At the PET-MAD-S 1.6 (machine-learned potential) level, CuAu-I-type GaSb0.5As0.5 (applied [110]–[001] shear of +3.38%) (remark: without LO-TO splitting) shows a highest phonon wavenumber at q = 0 (without LO–TO splitting) of 248 cm^-1.

According to PBE+D3(BJ), rhombohedral AgBiPI [R3m, No. 160] has a ΔHf of -0.1 eV per atom.

At the DFT-PBEsol level, hcp Al [P63/mmc, No. 194] shows an elastic stiffness constant C13 of 56.23 GPa, an elastic stiffness constant C33 of 114.2 GPa, an elastic stiffness constant C44 of 11.38 GPa, a VRH Poisson's ratio of 0.378, an isotropic aggregate VP of 6.266 km s⁻¹ and a polycrystalline transverse sound velocity of 2.773 km s⁻¹. Experimentally, Al (Fm-3m) has a longitudinal speed of sound of 6374 m/s (isotropic, derived from tabulated elastic moduli) and a transverse speed of sound of 3040 m/s (298 K, rolled). Experimentally, Al (phase not stated) has a Poisson's ratio of 0.337 (80 K).

At the DFT-PBEsol level, rhombohedral Li7SbO6 [R3, No. 146] shows a density of 3.412 g/cm³, a mean distance to the closest neighbouring atom of 1.921 Å, a unit-cell parameter a of 5.561 Å, a c of 14.52 Å and a mean Sb-site bond distance (CN = 6) of 2.018 Å. Measurements on it find a = 5.393, c = 15.084 Å (diffraction).

According to PBE+D3(BJ), MoReSn2S8 [P3m1] (-1.2% uniaxial strain along [11-20]) has an average transverse strain of 0.338 %.

According to DFT (LDA), ScTl2P2As [P-6m2] (remark: doubtful: it includes the strain energy of another functional's geometry) has a ΔHf of 0.0 eV per atom.

At the PBEsol+D3 level, cubic Li2O [Fm-3m, No. 225] shows a theoretical energy gap of 5.0 eV. In the lab, Li2O (Fm-3m) shows a band gap of 8.0 eV (single crystal).

At the DFT-PBE level, trigonal ordered In0.5Al0.5N [P3m1, No. 156] (at the lattice parameters of GaAlN2) shows a direction-averaged hole mass mh (harmonic mean) of 0.590 m0.

At the DFT-PBEsol level, tetragonal LaYCuS4 [I4mm, No. 107] (at 5 gigapascals) shows a theoretical energy gap of 0.0 eV.

According to DFT-PBEsol, orthorhombic ordered Ta1.5Nb0.5O5 [Amm2, No. 38] (under biaxial strain of -2.4% in the (001) plane) has an out-of-plane strain normal to (001) of 1.699 %.

At the rigid-ion Morse (force field) level, cubic perovskite BaZrO3 (under 8 GPa pressure, initially orthorhombic Amm2) shows an average volume per atom of 14 A^3/atom. When BaZrO3 (Pm-3m) at ambient pressure is measured, the volume is 14.73 Å³/atom (diffraction).

According to DFT (r2SCAN), monoclinic ZrTaVSi6 [P2, No. 3] (uniaxially strained by +1.5% along [010], zero transverse strain) has a N(E) within ~0.2 eV of EF of 0.267 states/eV per atom, a strain energy of 4.202 meV atom⁻¹ and a uniaxial stress σ (positive in tension) of 6.200 GPa.